## PbZnGeS4 [R3m]
PBE+D3(BJ) results
density of states within about 0.2 eV of the Fermi energy: 0.360 states/eV per atom

## GdZnTl [P6_3/mmc], -0.8% equibiaxial strain in (0001)
PBE+U results
remark: doubtful
density of states within about 0.2 eV of the Fermi energy: 0.466 states/eV per atom
spin polarisation near the Fermi level: -13.72 %

## Ge5Si3C2 [Cm]
r²SCAN+SOC results
density of states within about 0.2 eV of the Fermi energy: 0.059 states/eV per atom

## FeSe, freestanding sheet, ε_biax = -1.6% in plane
GGA-PBE results
remark: doubtful
density of states within about 0.2 eV of the Fermi energy: 0.733 states/eV per atom
elastic strain energy: 4.652 meV per atom
average in-plane stress (tensile positive): -1.328 N/m

## WMo3 [R-3m]
GGA-PBE results
density of states within about 0.2 eV of the Fermi energy: 0.570 states/eV per atom
average Fermi velocity: 7.550 10⁵ m/s

## B2 TaRu [Pm-3m]
r²SCAN results
density of states within about 0.2 eV of the Fermi energy: 1.523 states/eV per atom
average Fermi velocity: 3.454 10⁵ m/s

## PdWTe4 [P-3m1]
r²SCAN results
density of states within about 0.2 eV of the Fermi energy: 0.509 states/eV per atom

## AlB2-type TaB2
PW91 results
density of states within about 0.2 eV of the Fermi energy: 0.338 states/eV per atom
average Fermi velocity: 8.614 10⁵ m/s

## HfMoN2 [P-3m1]
rSCAN results
remark: doubtful
density of states within about 0.2 eV of the Fermi energy: 0.273 states/eV per atom

## Zr4CN3 [R-3m], +1.5% equibiaxial strain in (10-10)
GGA-PBE results
density of states within about 0.2 eV of the Fermi energy: 0.297 states/eV per atom

## Hg2AsI [P3m1]
GGA-PBEsol results
density of states within about 0.2 eV of the Fermi energy: 0.298 states/eV per atom
average Fermi velocity: 6.616 10⁵ m/s

## GaGeSbSe4 [I-4m2]
PW91 results
density of states within about 0.2 eV of the Fermi energy: 0.290 states/eV per atom

## La2NiSiS6 [P4/mmm], at 5 gigapascals
GGA-PBEsol results
density of states within about 0.2 eV of the Fermi energy: 0.304 states/eV per atom

## GeSi3C [Cm], +1% biaxial strain in the (001) plane
GFN1-xTB (tight binding) results
density of states within about 0.2 eV of the Fermi energy: 0.051 states/eV per atom

## Mn2GaAlPb2 [P4mm], constrained to the Mn2GaAlSn2 lattice
GGA-PBEsol results
density of states within about 0.2 eV of the Fermi energy: 0.626 states/eV per atom
spin polarisation near the Fermi level: -13.03 %
largest on-site spin moment: 2.197 Bohr magnetons

## Co2PI [P-6m2], at 5 gigapascals
GGA-PBE results
density of states within about 0.2 eV of the Fermi energy: 0.747 states/eV per atom
average Fermi velocity: 3.101 10⁵ m/s

## Sn [Fm-3m]
rev-vdW-DF2 results
density of states within about 0.2 eV of the Fermi energy: 0.551 states/eV per atom
average Fermi velocity: 14.22 10⁵ m/s
isotropic shear modulus μ (Hill approximation): 5.38 GPa
Young's modulus (Voigt–Reuss–Hill average): 15.50 GPa
C11: 44.29 GPa
C12: 42.67 GPa
lab value: Sn (I41/amd): shear modulus = 20.8 GPa; Sn (β, I41/amd): Young's modulus = 50 GPa (298 K)

## FeAl [Pm-3m], +0.8% biaxial strain in the (001) plane
GGA-PBEsol results
density of states within about 0.2 eV of the Fermi energy: 1.117 states/eV per atom
average Fermi velocity: 3.052 10⁵ m/s
spin polarisation near the Fermi level: -75.10 %
largest on-site spin moment: 0.759 Bohr magnetons
lab value: unstrained FeAl (Pm-3m): ordered moment = 0 μB (for Fe)

## HfTaSe2Te2, freestanding sheet, uniaxial strain of +4% parallel to the shortest primitive vector
GGA-PBEsol results
density of states within about 0.2 eV of the Fermi energy: 0.474 states/eV per atom
elastic strain energy: 12.00 meV per atom
in-plane uniaxial stress (+ tensile, − compressive): 2.387 N/m

## Ti3Al5 [Pmmm], ε_biax = +3% in the (010) plane, all other strains zero
GGA-PBEsol results
density of states within about 0.2 eV of the Fermi energy: 0.637 states/eV per atom
elastic strain energy: 22.96 meV per atom
avg. in-plane stress (+ = tension): 7.274 GPa

## Fe3Ag3Se4 [Cm]
GGA-PBEsol results
density of states within about 0.2 eV of the Fermi energy: 1.001 states/eV per atom
spin polarisation near the Fermi level: -45.01 %
largest on-site spin moment: 2.813 Bohr magnetons

## Nb2Si3C4Ge [R3m]
r²SCAN results
density of states within about 0.2 eV of the Fermi energy: 0.476 states/eV per atom

## Zn5Al3 [F222]
DFT-LDA results
remark: doubtful
density of states within about 0.2 eV of the Fermi energy: 0.328 states/eV per atom

## AlSi2Se6 [C222]
revPBE results
density of states within about 0.2 eV of the Fermi energy: 0.675 states/eV per atom

## Ta2Ag [I4/mcm], on the lattice of Ta2Ni
DFT-LDA results
density of states within about 0.2 eV of the Fermi energy: 0.634 states/eV per atom

## Se [Pm-3m]
r²SCAN+rVV10 results
density of states within about 0.2 eV of the Fermi energy: 0.482 states/eV per atom
average Fermi velocity: 16.15 10⁵ m/s

## NaBaSnBiO6 [F-43m]
TPSS results
remark: doubtful
density of states within about 0.2 eV of the Fermi energy: 0.103 states/eV per atom

## SnGeN2 [I-42d]
GGA-PBE results
density of states within about 0.2 eV of the Fermi energy: 0.022 states/eV per atom

## AlCu [R-3m], -1.2% axial strain in the [0001] direction
rVV10 results
density of states within about 0.2 eV of the Fermi energy: 0.316 states/eV per atom
average Fermi velocity: 9.866 10⁵ m/s
elastic strain energy: 1.261 meV per atom

## hcp Zn [P6_3/mmc]
GGA-PBEsol results
density of states within about 0.2 eV of the Fermi energy: 0.187 states/eV per atom

## rock-salt LaSe [Fm-3m]
GGA-PBE results
density of states within about 0.2 eV of the Fermi energy: 0.640 states/eV per atom
average Fermi velocity: 6.443 10⁵ m/s
isotropic shear modulus μ (Hill approximation): 31.60 GPa
Young's modulus (Voigt–Reuss–Hill average): 82.26 GPa
C11: 169.0 GPa
C12: 19.13 GPa

## TiNbGe4 [F222], at 5 gigapascals
SCAN results
density of states within about 0.2 eV of the Fermi energy: 0.300 states/eV per atom